Calculated properties

r2SCANh gives half-Heusler BiPtLu a formation energy of -1.18 eV per atom.
r2SCAN0 gives downeyite (SeO2) a volume of 14.8 Å³ per atom. Measurements on it find a volume of 14.58 Å³/atom (139 K, diffraction).
PBE+U gives CdCl2-type CoCl2 (space group R-3m, rhombohedral) a net magnetic moment of 1.00 μB per atom.
r2SCAN meta-GGA predicts that K2CaC2O6 (space group R-3m, rhombohedral) has a cohesive energy of 5.44 eV per atom.
r2SCAN+rVV10, corrected for spin-orbit coupling gives ThSi (thorium silicide) (space group Pnma, orthorhombic) a formation energy of -0.74 eV per atom. As measured, ThSi (Pnma) has a formation enthalpy of -126 kJ/mol (298 K).
r2SCAN+D3 gives CsCl-type AlIr a formation energy of -1.05 eV per atom. As measured, it has a formation enthalpy of -185 kJ/mol, or -0.961 eV per atom (give or take 0.018, by direct synthesis calorimetry).
rev-vdW-DF2 gives Gd5Si3 (gadolinium silicide) (space group P63/mcm, hexagonal) a spin moment of Gd of 7.11 μB.
revTPSS predicts that B2 RuSc has a lattice constant a of 3.178 Å. When RuSc (Pm-3m) is measured, a = 3.203 Å (CsCl type).